When Ti8C2N3 (space group C2/m) is calculated with r2SCAN meta-GGA, the volume per atom is 11.8 Å³ per atom.

When NbW3Ni4Ge4 (niobium tungsten nickel germanide) (space group Pm) is calculated with DFT (PBEsol), the volume per atom is 13.4 Å³ per atom.

We ran MACE-MPA-0 (machine-learned potential) on full-Heusler DyPd2Pb and found that its volume per atom is 20.6 Å³ per atom.

When TiTaSi (titanium tantalum silicide) (space group P4/nmm) is calculated with r2SCAN meta-GGA, the volume per atom is 15.5 Å³ per atom.

We ran PET-OMat-S (machine-learned potential) on CsTl2NbSe4 (cesium thallium niobium selenide) (space group I-42m) and found that its volume per atom is 36.3 Å³ per atom.

We ran HSE06 hybrid DFT on Cu2CdGeSe2Te2 (space group P1) and found that its volume per atom is 26.0 Å³ per atom.

We ran PET-OMAD-S (machine-learned potential) on intermetallic Mg3YSc3 (space group P6_3/m) and found that its volume per atom is 24.1 Å³ per atom.

When AlPtNi12Cu2 (space group I4/mmm) is calculated with r2SCAN meta-GGA, the volume per atom is 11.1 Å³ per atom.

When intermetallic SrCaAu4Al2 (space group C2/m) is calculated with DFT (PBEsol), the volume per atom is 21.8 Å³ per atom.

When Rb4Li4SeSTe2 (space group I4mm) is calculated with r2SCAN meta-GGA, the volume per atom is 28.8 Å³ per atom.

We ran HSE06 hybrid DFT on Cu3NiTe2Se2 (space group Cmm2) and found that its volume per atom is 24.0 Å³ per atom.

We ran r²SCAN+D3(BJ) on TaV3Te8 (tantalum vanadium telluride) (space group R-3m) and found that its volume per atom is 27.0 Å³ per atom.

We ran SevenNet-l3i5 (machine-learned potential) on CsVMo2O8 (cesium vanadium molybdenum oxide) (space group P-3m1) and found that its volume per atom is 20.5 Å³ per atom. Experimentally, it has a volume of 18.45 Å³/atom (diffraction).

When CuBiSeTe (space group R-3m) is calculated with SevenNet-0+D3(BJ) (machine-learned potential), the volume per atom is 25.7 Å³ per atom.

We ran PET-OMAD-S+D3(BJ) (machine-learned potential) on In3GaTe2S2 (space group Pm) and found that its volume per atom is 27.4 Å³ per atom.

When In2Al5GaTe2Se2S4 (space group Cm) is calculated with rVV10, the volume per atom is 26.5 Å³ per atom.